First-principles data

rock salt ZrN, +1.5% biaxial strain in the (111) plane by TM -> volume 12 Å³ per atom [lab value: unstrained ZrN (Fm-3m): volume = 11.99 Å³/atom (diffraction)]
Pd2AuSbSn [P3m1] by DFT (PBEsol) -> density of states within about 0.2 eV of the Fermi level 0.394 states/eV per atom, elastic constant C11 156.3 GPa, elastic constant C12 122.5 GPa, elastic constant C13 96.48 GPa, elastic constant C33 188.1 GPa, elastic constant C44 2.60 GPa
PtNi3 [R-3m], +1.5% shear strain between [1-100] and [0001] by r2SCAN meta-GGA (remark: without LO-TO splitting) -> top optical phonon 265 cm⁻¹
GaW$_{2}$C [R3m], +2.4% biaxial strain in the (0001) plane, other dimensions held by r2SCAN meta-GGA -> density of states within about 0.2 eV of the Fermi level 0.587 states/eV per atom, mean Fermi velocity 5.036 10⁵ m/s, energy relative to the unstrained cell 19.25 meV/atom, mean in-plane stress, positive in tension 9.349 GPa
SnHfS$_{4}$ [P3m1], +0.75% biaxial strain in the (0001) plane by HSE06+D3(BJ) -> computed band gap 2.0 eV
Sc$_{2}$S [P4/nmm] by DFT-LDA -> computed band gap 0.0 eV
In4AlAs5 [Imm2] by SevenNet-l3i5 (machine-learned potential) (remark: without LO-TO splitting) -> top optical phonon 322 cm⁻¹
Y$_{2}$BaO$_{4}$ [Cmcm] by r2SCAN meta-GGA (remark: doubtful) -> hole mass (harmonic mean over directions) 2.553 m_e
In2GaAlSe4 [C2] by r2SCAN meta-GGA -> hole mass (harmonic mean over directions) 0.515 m_e
ordered AgIn$_{0.5}$Ga$_{0.5}$O$_{2}$ [Pnnm] by r2SCAN meta-GGA (remark: doubtful) -> mean lattice thermal conductivity at 300 K 11.87 W/(m K), mean lattice thermal conductivity at 300 K with a single isotope of each element 11.95 W/(m K)
ordered Ba$_{2}$In$_{0.5}$Ga$_{2.5}$Si [Imm2] by PET-OMat-S (machine-learned potential) -> volume 29 Å³ per atom
NiRuTaW [Pmmm] by PET-OMat-S (machine-learned potential) -> bulk modulus 249 GPa